First-principles data

| Formula | Symmetry | expt. | Method | Result |
|---|---|---|---|---|
| ZnFeLa<sub>2</sub>N | P4/mmm | - | DFT-r2SCAN | volume 21 Å³ per atom |
| La2Rh4PdSb3 | P-4m2 | - | DFT-r2SCAN | electrons per atom (filled shells, La 5d) 2.1; band centre from the Fermi level (filled shells, La 5d) -2.53 eV; electrons per atom (filled shells, La 4f) 0.2; band centre from the Fermi level (filled shells, La 4f) -1.73 eV; electrons per atom (filled shells, Rh 4d) 8.5; band centre from the Fermi level (filled shells, Rh 4d) -2.52 eV |
| Zn<sub>3</sub>Pd<sub>2</sub>Ca | Cmcm | - | DFT-r2SCAN | reflectance (450 nm) 56 %; reflectance (550 nm) 61 %; reflectance (633 nm) 64 %; reflectance (650 nm) 65 % |
| Ba4Pt3Cu | Pmm2 | - | DFT-r2SCAN | bulk modulus 38 GPa |
| Li2Cu2PuS4 | C2/m | - | DFT-r2SCAN | net magnetic moment 0.4 μB per atom |
| RbBiS<sub>4</sub>C<sub>4</sub>N<sub>4</sub> | P2<sub>1</sub>2<sub>1</sub>2 | volume 20.02 Å³/atom (diffraction) | DFT-r2SCAN | volume 21 Å³ per atom |
| MgCsH<sub>3</sub> | R-3m | - | r2SCAN shifted to the HSE06 gap | refractive index at long wavelengths 1.81; electronic permittivity 3.29; refractive index at 589 nm 1.86; birefringence at long wavelengths 0.003; birefringence at 589 nm 0.003; Abbe number 24 |
| NaK<sub>5</sub>O<sub>2</sub>Cl<sub>2</sub> | Amm2 | - | r2SCAN+rVV10 shifted to the HSE06 gap | calculated onset above band gap 0.08 eV; onset of direct absorption at 10 per μm 5.29 eV; direct absorption at 589 nm 0.00 per μm; efficiency of an ideal solar cell 0.5 μm thick by direct absorption 7.9 % |
| TiLi<sub>3</sub>KO<sub>4</sub> | P-1 | - | DFT-r2SCAN | mean electron effective mass 29.00 electron masses |
| Hf3VIn2C2 | P3m1 | - | DFT-r2SCAN | volume 17 Å³ per atom |
| Pd<sub>2</sub>NiCa<sub>8</sub> | Cm | - | DFT-r2SCAN | nearest neighbours (Ca–Pd) 2.88 Å; nearest neighbours (Ca–Ni) 2.93 Å |
| AgRhBa<sub>2</sub> | Amm2 | - | DFT-r2SCAN | formation energy -0.2 eV per atom |
| C<sub>24</sub>H<sub>18</sub>Cu<sub>2</sub>I<sub>2</sub>N<sub>4</sub>O<sub>3</sub> | C2 | - | r2SCAN+rVV10 | gap slope with pressure -35.9 meV/GPa; calculated gap slope with log volume 0.62 eV; calculated least direct gap slope with log volume 0.62 eV; hydrostatic bulk modulus 17.2 GPa |
| AcFe2PaO8 | I-4m2 | - | r2SCAN+U shifted to the HSE06 gap | calculated onset above band gap 0.37 eV; onset of direct absorption at 10 per μm 2.45 eV; direct absorption at 589 nm 0.00 per μm; efficiency of an ideal solar cell 0.5 μm thick by direct absorption 13.8 % |
| C<sub>12</sub>H<sub>14</sub>CdI<sub>2</sub>N<sub>2</sub> | C2/c | - | r2SCAN+rVV10 shifted to the HSE06 gap | refractive index at 589 nm (at 29° from c) 1.81; refractive index at 589 nm (along b) 1.88; refractive index at 589 nm (at 55° from a) 1.99 |
| triclinic CeP<sub>5</sub>O<sub>14</sub> | - | - | r2SCAN+U | magnetisation 0.042 T |
| Bi<sub>7</sub>Zr<sub>10</sub> | P-31m | - | DFT-r2SCAN | nearest neighbours (Zr–Bi) 2.90 Å; nearest neighbours (Zr–Zr) 3.01 Å |
| AuPd<sub>5</sub>La<sub>8</sub> | I-4 | - | DFT-r2SCAN | states at the Fermi level per eV per atom of its element (La 5d) 1.27; states at the Fermi level per eV per atom of its element (La 4f) 0.16; states at the Fermi level per eV per atom of its element (Pd 4d) 0.13; states at the Fermi level per eV per atom of its element (Au 5d) 0.074 |
| SnPd<sub>5</sub>Si | P4/mmm | - | DFT-r2SCAN | reflectance (450 nm) 57 %; reflectance (550 nm) 61 %; reflectance (633 nm) 63 %; reflectance (650 nm) 64 % |
| PaCa<sub>2</sub>Li<sub>3</sub>S<sub>6</sub> | C2/m | - | DFT-r2SCAN | nearest neighbours (Li–S) 2.63 Å; nearest neighbours (Pa–S) 2.65 Å; nearest neighbours (Ca–S) 2.80 Å |
| PS<sub>3</sub>F | Pc | - | r2SCAN+rVV10 shifted to the HSE06 gap | refractive index at 589 nm (nearly perpendicular to the ab plane) 2.12; refractive index at 589 nm (along b) 2.20; refractive index at 589 nm (at 9° from a) 2.20 |
| Sn<sub>3</sub>Ir<sub>4</sub>La<sub>2</sub>Sb | P-4m2 | - | DFT-r2SCAN | field gradient Vzz (La) 4.57 ×10²¹ V/m²; field gradient's asymmetry (La) 0.45; quadrupole coupling size (La) 22.8 MHz; highest NQR line (La) 4.78 MHz; field gradient Vzz (Sb) -9.71 ×10²¹ V/m²; field gradient's asymmetry (Sb) 0.00 |
| PuBe<sub>2</sub>RbCl<sub>8</sub> | R-3 | - | r2SCAN+rVV10 | electron mass (in the ab plane) 24 m_e |
| In<sub>4</sub>NiPr | Cmcm | - | DFT-r2SCAN | absorption of a small sphere in water (400 to 700 nm) 12 μm²/μm³; absorption of a small sphere in water (700 to 1350 nm) 4.4 μm²/μm³ |
| ZrSnSb | Fddd | - | DFT-r2SCAN | field gradient Vzz (Sb) -22.0 ×10²¹ V/m²; field gradient's asymmetry (Sb) 0.80; quadrupole coupling size (Sb) 289 MHz; highest NQR line (Sb) 78.9 MHz |
| V<sub>2</sub>O<sub>5</sub>H<sub>2</sub> | C2/m | - | r2SCAN+U+rVV10 | mean electron effective mass 4.00 electron masses |
| Fe<sub>2</sub>MgY<sub>2</sub> | Cmmm | - | DFT-r2SCAN | Curie temperature 1010 K; mean field temperature 1630 K; Curie Weiss temperature 1630 K; magnon bandwidth 795 meV |
| VTiS<sub>3</sub> | P2<sub>1</sub>/m | - | DFT-r2SCAN | nearest neighbours (V–S) 2.28 Å; nearest neighbours (Ti–S) 2.40 Å |
| In<sub>2</sub>Ca<sub>3</sub>P<sub>4</sub> | Pnnm | - | DFT-r2SCAN | hole mass (along a) 0.18 m_e; hole mass (along b) 0.76 m_e; hole mass (along c) 0.85 m_e |
| Hf3In | I4/mmm | - | DFT-r2SCAN | absorption of a small sphere in water (400 to 700 nm) 15 μm²/μm³; absorption of a small sphere in water (700 to 1350 nm) 5.1 μm²/μm³ |
| La<sub>2</sub>SrSe<sub>4</sub> | Fd-3m | - | DFT-r2SCAN | r2SCAN gap without the coupling 2.68 eV |
| BaZnO2 | P3121 | - | DFT-r2SCAN | mean Bader basin volume (Ba) 24.7 Å³; mean Bader basin volume (Zn) 11.3 Å³; mean Bader basin volume (O) 15.6 Å³ |